Calculated properties

HSE06@PBE run on AgHgBiS3 in Cc finished: computed band gap = 2.0 eV
LDA run on WC in #186, in the WN lattice finished: mean density of states in a window of roughly ±0.2 eV centred on E_F = 0.272 states/eV per atom, ⟨v_F⟩ = 3.797 10⁵ m/s
PBE run on Fe3Ni in Pm-3m, on the lattice of Fe3Pt finished: average nearest-neighbor distance = 2.642 Å, average nearest-neighbor distance at the 12-coordinate Ni site = 2.642 Å
PBEsol run on KSbO3 in Pnma finished: volume = 13 Å³/atom; vs experiment: KSbO3 (R-3): volume = 15.11 Å³/atom (diffraction)